Within DFT (LDA), cubic ZrIn6 (Fm-3m) (remark: without LO-TO splitting) is found to have an ω_max(Γ) of 186 1/cm.

Within DFT-PBEsol, orthorhombic Ga4Al3P4As3 (Imm2) (remark: without LO-TO splitting) is found to have an ω_max(Γ) of 447 1/cm.

tetragonal Lu4CGa2 (I4/mmm) was studied in DFT-PBEsol (remark: without LO-TO splitting), where its ω_max(Γ) equals 504 1/cm.

orthorhombic CaTiH5 (Imma) was studied in SevenNet-0 (machine-learned potential) (remark: doubtful: it relaxed to a cell whose proportions differ from the given one's by over 8%; without LO-TO splitting), where its ω_max(Γ) equals 1802 1/cm.

Within MACE-MPA-0 (machine-learned potential), monoclinic In2ZnSiO4 (C2/m) (remark: without LO-TO splitting) is found to have an ω_max(Γ) of 648 1/cm.

orthorhombic CaSr2PdO5 (Immm) was studied in PET-MAD-S 1.6 (machine-learned potential) (remark: without LO-TO splitting), where its ω_max(Γ) equals 720 1/cm.

Within PET-OMat-S (machine-learned potential), tetragonal AgIn4 (I41/a) (remark: without LO-TO splitting) is found to have an ω_max(Γ) of 121 1/cm.

tetragonal Ir2NiSn (P4/mmm) was studied in DFT-PBEsol (remark: without LO-TO splitting), where its ω_max(Γ) equals 224 1/cm.

orthorhombic La4RhAg3 (Pmm2) was studied in DFT-PBEsol (remark: without LO-TO splitting), where its ω_max(Γ) equals 138 1/cm.

Ge5Si5C4 (R3m) was studied in MACE-MPA-0 (machine-learned potential) (remark: without LO-TO splitting), where its ω_max(Γ) equals 787 1/cm.

Within PET-OMAD-S (machine-learned potential), orthorhombic Li3PO4 (trilithium phosphate) (Pnma) (+2% biaxial strain in the (010) plane) (remark: without LO-TO splitting) is found to have an ω_max(Γ) of 1105 1/cm. Experimentally, unstrained Li3PO4 (Pnma) has a highest zone-centre phonon of 1153 cm⁻¹ (powder, infrared absorption).

monoclinic Zr2Nb2Cr6CoNi (P2/m) was studied in MACE-MPA-0 (machine-learned potential) (remark: without LO-TO splitting), where its ω_max(Γ) equals 288 1/cm.

Within DFT-PBEsol, Ca2LuNi7P3 (I-4m2) (remark: without LO-TO splitting) is found to have an ω_max(Γ) of 420 1/cm.

Within DFT-PBEsol, tetragonal Sr2Pd3CdBi4 (P-4m2) (remark: without LO-TO splitting) is found to have an ω_max(Γ) of 164 1/cm.

trigonal TaNb6MoC4 (P3m1) was studied in PET-OMAD-S (machine-learned potential) (remark: without LO-TO splitting), where its ω_max(Γ) equals 654 1/cm.

trigonal MgCu5S3Te3 (P3m1) was studied in MACE-MPA-0 (machine-learned potential) (remark: without LO-TO splitting), where its ω_max(Γ) equals 348 1/cm.